| Compound | Symmetry | System | Functional | Remark | Result | experimental value |
|---|---|---|---|---|---|---|
| LiLa3Y3Al3Se14(001) surface | P1, No. 1 | - | r2SCAN+rVV10 | - | surface energy 0.76 J/m² | - |
| CuAlGe2P4 | I-4, No. 82 | temperature: 300 | r2SCAN+rVV10 | - | lattice thermal conductivity along c at 300 K by the Boltzmann equation in r2SCAN 38.46 W/(m K); rise in the lattice thermal conductivity in r2SCAN with dispersion forces at 300 K with one isotope of each element 5.0 % | - |
| Ti5O4N3 | C2/m, No. 12 | - | r²SCAN | - | shear modulus 126 GPa; Young's modulus 317 GPa | - |
| Tc3O8 | Pmma, No. 51 | gap: HSE06, wavelength: 365, period: 100, width: 30, height: 150 | r2SCAN, with independent particles | - | film's refractive index n at 365 nm 2.62; film's extinction coefficient k at 365 nm 1.53 | - |
| Os11IrSi12 | P4/mmm | - | r²SCAN | - | share of the positive part of the expansion at 300 K that modes with a negative Grüneisen parameter cancel, by r2SCAN 0.00 %; mean linear thermal expansion at 300 K in the full quasi-harmonic approximation by r2SCAN 7.8 10⁻⁶/K | - |
| Co4Sn3Sb6S3 | R-3, No. 148 | temperature: 300 | Boltzmann equation in r2SCAN | - | mean lattice thermal conductivity in r2SCAN at 300 K 1.67 W/(m K); lattice thermal conductivity in its worst direction at 300 K by the Boltzmann equation in r2SCAN 1.52 W/(m K); ratio of the best direction's lattice thermal conductivity to the worst's at 300 K by the Boltzmann equation in r2SCAN 1.29; mean width of the phonons, as a share of their frequency, in r2SCAN at 300 K 1.5 %; share of the lattice thermal conductivity that is tunnelling between modes at 300 K by the Boltzmann equation in r2SCAN 11.76 % | - |
| ZnPdO3 | C2/m | - | G₀W₀@r2SCAN, with spin-orbit coupling where it matters, averaged at 300 K, over all directions | - | mean electron mass by G0W0 1.55 mₑ | - |
| Mn2Co4AlSi(0001) surface | R-3m, No. 166 | - | r²SCAN | - | surface energy 2.65 J/m² | - |
| In5Ta5O4(CN2)F20 | P4/nmm, No. 129 | - | HSE06, of the electrons alone, at long wavelengths | - | refractive index 1.660; birefringence 0.331 | - |
| AlSi2C2N | P3m1, No. 156 | temperature: 300, grain: 20 | Boltzmann equation in r2SCAN+rVV10 | - | mean lattice thermal conductivity at 300 K by the Boltzmann equation in r2SCAN 243.29 W/(m K); lattice thermal conductivity in its worst direction at 300 K by the Boltzmann equation in r2SCAN 181.40 W/(m K); ratio of the best direction's lattice thermal conductivity to the worst's at 300 K by the Boltzmann equation in r2SCAN 1.51; mean width of the phonons, as a share of their frequency, at 300 K by the Boltzmann equation in r2SCAN 0.16 %; share of the lattice thermal conductivity that is tunnelling between modes at 300 K by the Boltzmann equation in r2SCAN 0.31 %; mean lattice thermal conductivity in r2SCAN with dispersion forces at 300 K in grains of 20 nm 29.55 W/(m K) | - |
| Sb2TeS2 | R-3m, No. 166 | - | HSE06 | - | calculated least direct gap 1.26 eV | - |
| Pb2MgS3 | P4/mmm | - | r2SCAN+rVV10 | - | formation energy -0.89 eV per atom | - |
| SrCaF | P4/nmm | (001) surface | r²SCAN | - | surface energy 0.47 J/m² | - |
| Li2O2 | C2/m | - | r²SCAN | - | volume 8.8 Å³ per atom | Li2O2 (P63/mmc): volume 8.47 Å³/atom (diffraction) |
| Lu3Pd8Sb4 | Fm-3m | - | r2SCAN, from the Fermi surface | - | mean plasma frequency 2.64 eV | - |
| VWRu4CuGe | P4/mmm, No. 123 | - | r²SCAN | - | shear modulus 112 GPa; Young's modulus 296 GPa | - |
| TaVIr2Ge2(101) surface | I-42d, No. 122 | - | r²SCAN | may be polar | surface energy 2.51 J/m² | - |
| Zr2O3 | P-4m2, No. 115 | - | r²SCAN | - | logarithmic mean energy of the phonons that couple in r2SCAN 30.4 meV; London penetration depth without defects in r2SCAN 113 nm; coherence length without defects in r2SCAN 1509 nm; product of λ and the phonons' mean square energy in r2SCAN 520 meV² | - |
| Pr3HfAs2F7 | P63/mmc | - | r²SCAN | - | static dielectric constant 28.1 | - |
| NbO(PO4) | Cc | - | r²SCAN | - | volume 12.9 Å³ per atom | NbO(PO4) (P4/n): volume 11.97 Å³/atom (diffraction) |
| GdBiFe2O6 | P2_1/m, No. 11 | - | HSE06, on the structure from r2SCAN | - | electronic permittivity in HSE06 5.96 | - |
| Pb6Lu2O9 | Cccm, No. 66 | - | r²SCAN | - | density 9.01 g/cm³; energy above competing phases 57 meV/atom; cohesive energy 4.97 eV/atom | - |
| InPSe2S2 | P-1, No. 2 | - | r2SCAN+rVV10 | - | magnetic moment 0.00 μB per atom | - |
| MgAl2S4 | I-4, No. 82 | - | r²SCAN | - | electronic permittivity by r2SCAN 4.18 | - |
| Sr6Mg23Ag | Fm-3m, No. 225 | - | a learned potential, quasi-harmonic to first order, on a structure that the potential relaxed and DFT didn't | - | mean linear thermal expansion at 300 K by a learned potential 22.9 10⁻⁶/K; mean Grüneisen parameter at 300 K by a learned potential 1.42; thermal pressure coefficient at 300 K by a learned potential 2.02 MPa/K; thermal expansion along a at 300 K by a learned potential 22.9 10⁻⁶/K; thermal expansion along b at 300 K by a learned potential 22.9 10⁻⁶/K; thermal expansion along c at 300 K by a learned potential 22.9 10⁻⁶/K | - |
| Fe3CoNi4 | I4/mmm, No. 139 | - | r²SCAN | - | magnetic moment 1.65 μB per atom | - |
| Mg4RhCu6Si6 | Im-3m, No. 229 | - | PBEsol | - | magnetic moment 0.00 μB per atom | - |
| Y2Pt6Ge | C2/m, No. 12 | - | r²SCAN | - | shear modulus 55 GPa; Young's modulus 150 GPa | - |
| Cu2BeSiSe4 | Pmn2_1, No. 31 | - | r²SCAN | - | calculated band gap 1.19 eV | - |
| CsVW2S6 | P-62m | - | r2SCAN+rVV10 | - | shear modulus 25 GPa; Young's modulus 65 GPa | - |
| Hf2CdN | P6_3/mmc, No. 194 | - | r²SCAN | - | formation energy -1.02 eV per atom | - |
| GaVO4 | Cc, No. 9 | - | r²SCAN | - | shear modulus 12 GPa; Young's modulus 30 GPa | - |